Calculated properties

Compound	Space group	Case	Theory	Result	measured
perovskite HoScO3	-	-	r2SCAN, harmonic	mean force constant of O by r2SCAN 181 N/m	-
ThNF	P-3m1	-	HSE06	computed least direct gap 3.34 eV	ThNF (R-3m): band gap = 3.0 eV (approximate experimental value)
Hg2Ge2O5	C2	-	HSE06	energy of formation -1.21 eV/atom	-
orthorhombic CaHfO3	Pnma	-	r2SCAN	energy of formation -3.65 eV/atom	formation enthalpy = -425.1 kcal/mol (298 K)
stephanite (Ag5SbS4)	-	-	HSE06	computed band gap 1.56 eV	band gap = 1.62 eV (stephanite, powder, diffuse reflectance spectroscopy)
NbHTe2	R3m	-	r2SCAN+rVV10	volume 20.6 Å³/atom	-
LiRaCl3	Pm-3m	-	time-dependent r2SCAN	main peak of electron energy loss by TDDFT 23.7 eV	-
InTe	C2/m	-	r2SCAN	volume 38.9 Å³/atom	InTe (Fm-3m): volume = 29.22 Å³/atom (diffraction)
KYO2	P63/mmc	-	HSE06	volume 16.0 Å³/atom	-
HgPbBi	P3m1	-	LDA	density 12.61 g/cm³; states at Fermi level 0.51 per eV per atom	-
PrPO4	I41/a	spin-paired calculation	r2SCAN+rVV10	volume 11.9 Å³/atom	PrPO4 (P21/c): volume = 12.30 Å³/atom (diffraction)
Li7NbO4F4	Fmm2	-	DD-r2SCANH with spin-orbit coupling	computed band gap 5.04 eV	-
MgZnSi2O6 orthopyroxene	-	-	r2SCAN+rVV10	volume 10.6 Å³/atom	-
La2BN4	C2/m	-	r2SCAN	volume 15.9 Å³/atom	-
Hg2WO4	C2/c	-	HSE06	computed band gap 2.63 eV	-
RbBiS2	R-3m	-	HSE06	volume 28.7 Å³/atom	-
MgRuGe	P4/nmm	-	r2SCAN	net moment 0.00 μB/atom	-
KZn2ScS4	P-3m1	-	HSE06	computed least direct gap 3.47 eV	-
TlC2O2	C2/m	-	r2SCAN+rVV10	volume 14.9 Å³/atom	-
TiIrGe	Pnma	-	r2SCAN, from the Fermi surface	mean plasma frequency 2.62 eV	-
CaMgBeN2	I4mm	-	r2SCAN	energy of formation -0.95 eV/atom	-
RbAlTe2	I4/mcm	carriers: electrons	PBEsol, with HSE06's band energies	acoustic phonons' share of the electrons' resistance, to the nearest 5% 0.0 %; electrons' density-of-states mass on HSE06's bands 0.36 mₑ	-
LiBiSb2	P4/mmm	-	r2SCAN+rVV10, for the best-conducting or the mean polarisation	energy of the lowest plasmon for the best-conducting or the mean polarisation 4.66 eV	-
AuPb2	Fm-3m	-	r2SCAN	volume 28.3 Å³/atom	AuPb2 (I4/mcm): volume = 25.13 Å³/atom (diffraction)